Formula, Space group, System, experiment, Functional, Result
ThCr2Si2-type LaCo2Si2, -, -, volume = 16.27 Å³/atom (diffraction), PBE, atomic volume 16.1 Å^3/atom
CaCu3O4, "Pm-3n, No. 223", -, -, PBE, atomic volume 11.0 Å^3/atom
Ba2Pd3O4Br2, "I4/mmm, No. 139", -, -, r2SCAN, ρ 5.58 g/cc; E_hull (compound itself excluded from the hull) 137 meV atom⁻¹; cohesive energy E_c 4.21 eV/atom; density of states at the Fermi energy 0.35 per eV per atom
ThPb, "P312, No. 149", -, -, r2SCAN, ΔE_f -0.47 eV/atom
GdNi3Sn2, P6/mmm, -, -, r2SCAN, ρ 9.05 g/cc; E_hull (compound itself excluded from the hull) 118 meV atom⁻¹; cohesive energy E_c 4.39 eV/atom; density of states at the Fermi energy 0.77 per eV per atom
RbSmO2, "R-3m, No. 166", -, volume = 18.23 Å³/atom (diffraction), PBE, atomic volume 18.6 Å^3/atom
Li6B5C7, P-62m, -, -, PBE, atomic volume 7.5 Å^3/atom
CoIBr, "I2_12_12_1, No. 24", -, -, r²SCAN+U+rVV10, ρ 4.49 g/cc; E_hull (compound itself excluded from the hull) 31 meV atom⁻¹
BaSrOI2, "Ima2, No. 46", -, -, r2SCAN, calculated lowest direct bandgap 3.81 eV
NbCoSi, "Pnma, No. 62", -, -, r2SCAN, ρ 7.55 g/cc; E_hull (compound itself excluded from the hull) -108 meV atom⁻¹; cohesive energy E_c 5.97 eV/atom; density of states at the Fermi energy 0.25 per eV per atom
LaCuOSe, P4/nmm, -, -, PBE, total magnetic moment per atom 0.00 μ_B/atom
NaLa2PS2, "P-3m1, No. 164", compare: mixture, -, RPBE, volume V from the Hammer–Hansen–Nørskov functional (RPBE) 27.47 Å^3/atom; energy of formation E_f at the RPBE level -1.744 eV/atom
MgCoAl5, "P4/mmm, No. 123", -, -, r2SCAN, atomic volume 15.9 Å^3/atom
Li6AsSeI, "P6_3mc, No. 186", -, -, r2SCAN, ΔE_f -1.11 eV/atom
PbLa2CoO6, "P2_1/c, No. 14", -, -, r2SCAN, atomic volume 13.7 Å^3/atom
Sr2Pb(PO4)2, "R-3m, No. 166", -, -, r²SCAN+rVV10, total magnetic moment per atom 0.00 μ_B/atom
CaEuSi2N4, I-4, -, -, r2SCAN, rigidity modulus 76 GPa; tensile modulus 195 GPa
Ac2S3 (actinium sulfide), "Ia-3, No. 206", no spin, -, HSE06, ΔE_f -2.42 eV/atom
KCo2F6, F-43m, -, -, r²SCAN+U, atomic volume 13.6 Å^3/atom
BrCl (bromine monochloride), "Cmcm, No. 63", -, -, optB86b-vdW, ρ 3.37 g/cc; E_hull (compound itself excluded from the hull) -42 meV atom⁻¹
Ca2NiGe2, "C2/m, No. 12", -, -, r2SCAN, total magnetic moment per atom 0.00 μ_B/atom
Th7Au3, P63mc, -, -, r2SCAN, ΔE_f -0.41 eV/atom
cubic cesium lead chloride, -, -, -, r2SCAN, ΔE_f -1.77 eV/atom
Mn2ScO5, "Cmcm, No. 63", -, -, r2SCAN, maximum local magnetic moment 2.88 μB; magnetization 0.00 T; spin polarization ratio at the Fermi energy (absolute value) 0.0 %; energy advantage of parallel spin alignment over the best alternative arrangement -41 meV per magnetic atom
Co4NiPt, "C2/m, No. 12", -, -, r2SCAN, ρ 11.65 g/cc; E_hull (compound itself excluded from the hull) 66 meV atom⁻¹; cohesive energy E_c 4.89 eV/atom; density of states at the Fermi energy 0.98 per eV per atom
Rb2NaCuCl4, "Fddd, No. 70", -, -, PBE, atomic volume 31.5 Å^3/atom
Cs2BaGe4, "R3m, No. 160", -, -, r2SCAN, total magnetic moment per atom 0.00 μ_B/atom
LiGaSeS, "Pna2_1, No. 33", -, -, HSE06, atomic volume 21.9 Å^3/atom
PaRu2Tl, "Fm-3m, No. 225", -, -, r2SCAN, total magnetic moment per atom 0.00 μ_B/atom
LiMgSn, "F-43m, No. 216", -, -, PBE, total magnetic moment per atom 0.00 μ_B/atom
AgO (silver(II) oxide), "Pm-3m, No. 221", -, AgO (P21/c): band gap = 1.0 eV (lower end of a quoted experimental range), PBE, calculated electronic band gap 0.00 eV
MgCN2 (magnesium cyanamide), "C2/m, No. 12", -, -, r2SCAN, atomic volume 10.6 Å^3/atom